Simulation summary

## ClI₃Sb₄Te₄ (space group Cm, no. 8)
rVV10 results
remark: without LO-TO splitting
highest optical phonon frequency at Γ: 180 1/cm

## rhombohedral Al₄C₃, shear strain of +3.6% between the [0001] and [112̄0] directions
HSE06 results
theoretical band gap: 2.07 eV
experimental value: unstrained Al4C3 (R-3m): band gap 2.3 eV (single crystal, optical absorption)

## NaMgAsO4 (space group I-4), at 20 GPa
r2SCAN results
atomic volume: 11.2 Å³/atom

## CuV₅ (space group Cmmm, no. 65)
PBEsol results
remark: without LO-TO splitting
highest optical phonon frequency at Γ: 295 1/cm